Simulation summary

MS-B86bl gives the TiNb2Mo3 (0 1 0) surface (Cmm2) (9.0-Å-thick slab) a work function φ of 4.40 eV.

r²SCAN gives a palladium-for-tantalum substitution in theta-TaN (5.56% Pd doping) an a of 2.945 Å, a c lattice constant of 2.875 Å, a mean distance between the dopant and its 6 nearest neighbours of 2.384 Å and a relative change in volume per atom of 0.306 %.

LDA predicts that a neutral vacant tellurium site (next to 1 Ga and 5 In) in ordered In0.625Ga0.375Te (I4/mmm) (supercell size: 32 atoms, reference: pure elements) (remark: doubtful: it includes the strain energy of another functional's geometry) has an E_form of 1.90 eV.

GGA-PBEsol predicts that neutral interstitial nitrogen in Zr8C3N4 (C2/m) (supercell size: 30 atoms, reference: pure elements) has an E_form of -3.63 eV.

BEEF-vdW predicts that a gold-for-zinc substitution in BaSrPd2Zn2 (P-3m1) (substituted fraction x = 1/8) (remark: doubtful) has an electronic DOS in a window of about ±0.4 eV centered on the Fermi energy of 0.394 states/eV per atom.

Experimentally, undoped BaMoO4 (I41/a) has a band gap of 4.43 eV (Urbach fit of absorption edge). B3LYP gives a calcium-for-molybdenum substitution in BaMoO4 (C2/c) (substituted fraction x = 1/4) (remark: doubtful) a calculated maximum gap around the Fermi energy of 2.919 eV.

LDA gives Cd substituting for In in In2Se (P63/mmc) (1 in 16) (remark: doubtful: it includes the strain energy of another functional's geometry) a substitution energy of 0.05 eV.

r²SCAN gives the CaAlSiH (11-20) surface (P3m1) (4.1-Å-thick slab) an ionization energy of 4.07 eV.

GGA-PBEsol predicts that a bromine-for-iron substitution (site 2 of 2) in hexagonal BaFeO3 (substituted fraction x = 1/6) has an a of 5.607 Å, a c lattice constant of 13.72 Å, a mean distance between the dopant and its 6 nearest neighbours of 1.974 Å and a relative change in volume per atom of 2.374 %.

LDA gives the SrCaAg (1 1 0) surface (C2/m) (4.0-Å-thick slab) (remark: doubtful: it includes the strain energy of another functional's geometry) a surface energy per unit area of 0.91 J/m2.

optB88-vdW gives the LiNbWO6 (1 0 0) surface (P-421m) (9.4-Å-thick slab) an ionization energy of 7.76 eV.

r²SCAN predicts that B substituting for C in Hf2Ti2CN3 (P4/mmm) (1 in 4) has a substitution energy of 0.74 eV.

r²SCAN predicts that the Ti6Bi2N (0001) surface (P-3m1) (19.2-Å-thick slab) has an electronic DOS in a window of about ±0.2 eV centered on the Fermi energy of 1.089 states/eV per atom.

GGA-PBEsol gives a neutral vacant indium site (next to 1 In, 2 S and 1 Se) in a sheet of ordered InSe0.5S0.5 (32-atom supercell) (remark: doubtful: the moment doesn't fit the electron count, so bands are partly filled on this k-mesh) a total magnetization of the cell of 0.507 μ_B and a largest single-site spin moment (m_max) of 0.074 μ_B.

r²SCAN gives Mn4VFeGe2N2 (I422) (remark: doubtful: the cells may be in different spin or electronic states, so their differences needn't come from the stated change) a mixing enthalpy with respect to I4/mcm Mn2FeGeN and I4/mcm Mn2VGeN of -104.9 meV per atom.

GAM gives the BaSrAgBi (1 1 0) surface (F-43m) (5.7-Å-thick slab) (remark: doubtful: it includes the strain energy of another functional's geometry) a surface energy per unit area of 0.38 J/m2.